First-principles data

Q: What does r²SCAN give for NbWReC (space group P4/nmm)?
A: The ρ_calc is 14.77 g/cc, the decomposition energy (negative if stable) is -28 meV atom⁻¹, the cohesive energy Ec is 7.76 eV/atom and the D(EF) is 0.33 per eV per atom.

Task: estimate the GGA-PBE result for Cl₂Ra (space group Fm3̄m, cubic).
Answer: net magnetic moment μ 0.00 μB/atom

Task: estimate the PET-MAD result for AsO₅Ta (space group Cmc2₁, orthorhombic) (temperature: 1200).
Answer: average coefficient of linear thermal expansion between 300 K and 1200 K from MD simulations using a universal machine-learning potential 3.7 ×10⁻⁶ K⁻¹

Task: estimate the r2SCAN+rVV10 result for TlIrS2 (space group R-3m).
Answer: ρ_calc 9.48 g/cc and decomposition energy (negative if stable) 37 meV atom⁻¹

Task: estimate the r2SCAN+U result for BiCrF₈ (space group C2/c, monoclinic) (remark: the magnetic order is undecided).
Answer: maximum local magnetic moment 2.42 μ_B, saturation magnetic polarisation Js 0.19 T and energy advantage of parallel spin alignment over the best alternative arrangement 0.0 meV per magnetic atom

Q: What does r²SCAN give for AgGaPd₂ (space group Immm, orthorhombic)?
A: The ρ_calc is 10.69 g/cc, the decomposition energy (negative if stable) is 29 meV atom⁻¹, the cohesive energy Ec is 3.93 eV/atom and the D(EF) is 0.27 per eV per atom.

Task: estimate the r2SCAN+rVV10 result for FeRbTe₂ (space group I4̄m2, tetragonal).
Answer: mean atomic volume 32.9 Å3/atom

Q: What does GGA-PBE give for Cl₂CsCu (space group P6̄m2, hexagonal)?
A: The net magnetic moment μ is 0.00 μB/atom.

Task: estimate the r2SCAN+U result for K2NiPdF6 (space group P4/nbm).
Answer: maximum local magnetic moment 1.72 μ_B, saturation magnetic polarisation Js 0.00 T and energy advantage of parallel spin alignment over the best alternative arrangement -172 meV per magnetic atom

Q: What does r2SCAN+rVV10 give for Ba3CoO5 (space group I4/mcm)?
A: The mean atomic volume is 16.9 Å3/atom.

Task: estimate the r²SCAN result for Mn4Be3 (space group P6/mmm).
Answer: net magnetic moment μ 0.00 μB/atom

Q: What does GGA-PBE give for Cs2PoO3 (space group P-3)?
A: The E_f is -1.30 eV/atom.

Task: estimate the r²SCAN result for MgCoNi6H2 (space group Fm-3m).
Answer: ρ_calc 7.80 g/cc, decomposition energy (negative if stable) 81 meV atom⁻¹, cohesive energy Ec 3.93 eV/atom and D(EF) 0.71 per eV per atom

Q: What does HSE06 give for Br₆Na₂Pt (space group R3̄, rhombohedral)?
A: The calculated direct band gap is 2.80 eV.

Task: estimate the r²SCAN result for HfNi₄Si₄Zr (space group P4/mmm, tetragonal).
Answer: E_f -0.81 eV/atom

Q: What does HSE06 give for K2AgBi (space group Cmcm)?
A: The net magnetic moment μ is 0.00 μB/atom.

Q: What does r²SCAN give for BiY (space group Pm3̄m, cubic)?
A: The maximum local magnetic moment is 0.05 μ_B, the saturation magnetic polarisation Js is 0.01 T, the absolute value of the spin polarization at EF is 30 % and the energy advantage of parallel spin alignment over the best alternative arrangement is 0.3 meV per magnetic atom.

Task: estimate the HSE06 result for HfTi2N3Cl3 (space group Aea2).
Answer: calculated direct band gap 1.87 eV

In experiments on C2K2MgO6 (R-3m), the bulk modulus is 57 GPa (single crystal, synchrotron single-crystal XRD in a diamond-anvil cell).
Task: estimate the r²SCAN result for C₂K₂MgO₆ (space group R3̄m, rhombohedral) (no spin).
Answer: bulk modulus B 64 GPa

Task: estimate the r²SCAN result for Cs₂FeGeSe₄ (space group C2, monoclinic).
Answer: maximum local magnetic moment 3.36 μ_B, saturation magnetic polarisation Js 0.00 T and energy advantage of parallel spin alignment over the best alternative arrangement -2 meV per magnetic atom

Task: estimate the PBE linear response result for LiMnNiSi (space group F-43m) (transition: Curie).
Answer: Weiss constant θ from linear-response Jij 1255 K and linear-response magnon bandwidth W 198 meV

Q: What does r2SCAN+D4 give for BrNTh (space group P4/nmm, tetragonal)?
A: The ρ_calc is 8.41 g/cc and the decomposition energy (negative if stable) is -335 meV atom⁻¹.

Measurements on P4Ru (P-1) find a band gap of 0.64 eV (h, triclinic, powder, 400 to 550 K, thermal gap, twice the resistivity activation energy, resistivity vs temperature).
Q: What does HSE06 give for beta-P₄Ru (space group P1̄, triclinic)?
A: The calculated electronic band gap is 1.92 eV.

Task: estimate the r²SCAN result for InLuMg₂ (space group P4/mmm, tetragonal) (no spin).
Answer: ρ_calc 6.05 g/cc, cohesive energy Ec 2.82 eV/atom and D(EF) 0.48 per eV per atom

Task: estimate the DD-r2SCANH with spin-orbit coupling result for O₃Pt₂Tl (space group R3̄m, rhombohedral).
Answer: Eg^dir − Eg (DD-r2SCANH) 0.00 eV

Task: estimate the r²SCAN result for Ba₂FeNbO₆ (space group Fm3̄m, cubic).
Answer: ρ_calc 6.45 g/cc, decomposition energy (negative if stable) -26 meV atom⁻¹ and cohesive energy Ec 6.07 eV/atom

Task: estimate the r²SCAN result for HfV2N3 (space group P2/c).
Answer: E_f -1.46 eV/atom

Q: What does r²SCAN give for ClO₄Rb (space group I4₁/amd, tetragonal)?
A: The optical dielectric constant calculated with r2SCAN is 2.21.

Q: What does HSE06 give for CuF₄Sr (space group I4/mcm, tetragonal)?
A: The calculated electronic band gap is 5.56 eV.

Task: estimate the r2SCAN+rVV10 result for In₂S₅Zn₂ (space group R3m, rhombohedral).
Answer: bulk modulus B 62 GPa

Q: What does GGA-PBE give for Os₄PrSi₂ (space group P4₂/mnm, tetragonal)?
A: The mean atomic volume is 16.3 Å3/atom.

Q: What does r²SCAN give for Br₂In (space group I4₁/a, tetragonal)?
A: The E_f is -0.92 eV/atom.